Benchmark for Tl6SeI4 (P4/mnc)

### Density
| source | value | notes |
|---|---|---|
| r2SCAN+rVV10 | 7.46 g/cm³ | calculated |
| measured | 7.4 g/cm³ | tetragonal |
| measured | 7.38 g/cm³ | single crystal |

### Formation energy
| source | value | notes |
|---|---|---|
| rVV10 | -0.578 eV/atom | calculated |
| HSEsol | -0.604 eV/atom | calculated |
| LDA | -0.49 eV/atom | calculated |
| PBE+D3 | -0.567 eV/atom | calculated |
| r2SCAN+D3 | -0.671 eV/atom | calculated |
| r2SCAN | -0.7 eV/atom | calculated |
| PBEsol | -0.523 eV/atom | calculated |
| vdW-DF3-opt2 | -0.569 eV/atom | calculated |
| PBE0 | -0.681 eV/atom | calculated |
| OFR2 | -0.61 eV/atom | calculated |
| PBE | -0.6 eV/atom | calculated |
| revTPSS | -0.553 eV/atom | calculated |
| HSE06 | -0.669 eV/atom | calculated |
| r2SCAN, corrected for spin-orbit coupling | -0.609 eV/atom | calculated |
| measured | -609.7 kJ/mol, or -0.5745 eV/atom | formation enthalpy, 298 K, EMF |

### Lattice constant a
| source | value | notes |
|---|---|---|
| PBE | 9.556 Å | calculated |
| vdW-DF2 | 9.737 Å | calculated |
| PBE+D3 | 9.164 Å | calculated |
| PBEsol | 9.047 Å | calculated |
| r2SCAN | 9.333 Å | calculated |
| HSE06 | 9.47 Å | calculated |
| BEEF-vdW | 9.772 Å | calculated |
| HSEsol | 9.118 Å | calculated |
| LAK | 9.611 Å | calculated |
| r2SCAN+D3 | 9.186 Å | calculated |
| SCAN | 9.286 Å | calculated |
| PBE0 | 9.448 Å | calculated |
| rev-vdW-DF2 | 9.202 Å | calculated |
| LDA | 8.825 Å | calculated |
| measured | 9.178 Å | diffraction |
| measured | 9.18 Å | - |